Calculated properties

rev-vdW-DF2 gives NbPt2Se4Te2 (Cm) (+1% uniaxial strain along [010]) a cell volume per atom of 23.3 Å3/atom.
MACE-MPA-0+D3(BJ) (machine-learned potential) predicts that Bi3SbSe2Te4 (Pm) has a formation enthalpy of -0.30 eV per atom.
GGA-PBEsol predicts that In3P2As (I-4m2) (remark: doubtful: the gap is so narrow that the bands may be inverted) has a conduction-band effective mass of 0.02 m0.
r²SCANh gives ST12 Ge a computed band gap of 1.11 eV.
MACE-MPA-0 (machine-learned potential) gives wurtz-stannite Cu2FeSe4Si (remark: not the ground state) a bulk modulus of 60 GPa.
r²SCAN predicts that Cl5MoORb2 (No. 107) (in the K2MoOCl5 lattice) (remark: doubtful) has a conduction-band effective mass of 1.92 m0.
GGA-PBEsol gives Ta4Fe5Ge (tantalum iron germanide) (No. 123) a net spin moment of 0.38 μ_B/atom.
HSE predicts that MnSnSe4 (P2/m) (spins up-up-down-down) has a density of states N(E) averaged over approximately EF ± 0.4 eV of 0.173 states/eV per atom and a largest local spin magnetic moment μ_spin of 3.695 Bohr magnetons.
PET-OMat-S (machine-learned potential) gives NaNbS2 (sodium niobium sulfide) (No. 187) (-2% isotropic strain within the (0001) plane) a strain energy of 8.565 meV atom⁻¹ and an average in-plane stress (tensile positive) of -3.890 GPa.
GGA-PBEsol gives the Ni-Ag-Cu compound Ni4AgCu (No. 38) a density of states N(E) averaged over approximately EF ± 0.2 eV of 1.602 states/eV per atom, a spin polarisation in the vicinity of the Fermi level of -73.86 %, a Hill-averaged shear modulus GH of 57.38 GPa, a Young's modulus E in the Hill approximation of 156.1 GPa, a largest local spin magnetic moment μ_spin of 0.502 Bohr magnetons and a Hill-averaged Poisson ratio of 0.360.
r²SCAN gives Ni5GaP (nickel gallium phosphide) (No. 123) (+1.6% isotropic strain within the (100) plane) a cell volume per atom of 11.4 Å3/atom.
GGA-PBEsol gives Mg2Zn3O5 (Imm2) (-4.5% biaxial strain in the (001) plane) a cell volume per atom of 11.5 Å3/atom.
r²SCAN+D3(BJ) gives GaBiS (gallium bismuth sulfide) (No. 12) (+0.5% isotropic strain within the (100) plane) a cell volume per atom of 27.1 Å3/atom.
vdW-DF3-opt1 gives HgMg2S2Te (No. 156) (+0.5% axial strain in the [0001] direction) a computed band gap of 0.00 eV.
GGA-PBEsol predicts that the Co-Pd compound CoPd3 (No. 59) (parallel spins) has a unit-cell parameter a of 4.383 Å, a b lattice parameter of 5.368 Å, a c lattice constant of 4.668 Å, a D_calc of 11.43 g cm⁻³ and a mean nearest-neighbour distance of 2.656 Å.
GGA-PBEsol predicts that SrCuSCl (P4/nmm) (remark: without LO-TO splitting) has a maximum zone-center phonon frequency (no LO-TO splitting) of 284 cm⁻¹.
LDA predicts that CoNi2Pd (P4/mmm) has a density of states N(E) averaged over approximately EF ± 0.2 eV of 1.144 states/eV per atom, a mean carrier speed at the Fermi energy of 3.039 10⁵ m/s, a spin polarisation in the vicinity of the Fermi level of -62.90 % and a largest local spin magnetic moment μ_spin of 1.740 Bohr magnetons.
LDA gives Ga3PNSb (P3m1) (remark: doubtful) a density of states N(E) averaged over approximately EF ± 0.2 eV of 0.151 states/eV per atom.
GGA-PBEsol predicts that I6MgNaSb (No. 149) (remark: doubtful) has a direction-averaged hole mass mh (harmonic mean) of 1.222 m0.
HSE predicts that the Ir-Co-Pd-Ga compound IrCo2PdGa4 (No. 12) (R-3m-type ordering) has a computed band gap of 0.00 eV.
PET-MAD-S 1.6+D3(BJ) (machine-learned potential) predicts that Au2AlGaSe4 (I222) has a bulk modulus of 28 GPa.
vdW-DF2 predicts that Bi2O2Se (No. 139) ([001]–[100] shear strain: +2.25%) (remark: doubtful: the gap is so narrow that the bands may be inverted) has a direction-averaged hole mass mh (harmonic mean) of 0.550 m0. Measurements on unstrained Bi2O2Se (I4/mmm) find a hole mass of 2.41 m_e (single crystal, longitudinal, ARPES).
GGA-PBEsol predicts that Ge2MnOS6Sr2 (No. 113) (AFM, alternating (100) planes) has a net spin moment of 0.00 μ_B/atom.
PET-OMat-S (machine-learned potential) gives In3Al2As5 (indium aluminum arsenide) (No. 12) a Hill-averaged shear modulus GH of 27.12 GPa, a Young's modulus E in the Hill approximation of 71.14 GPa, a Hill-averaged Poisson ratio of 0.311, a longitudinal wave velocity of the polycrystalline aggregate of 4.097 km/s, a polycrystalline transverse sound velocity of 2.143 km/s and a Debye temperature (elastic) of 255.8 K.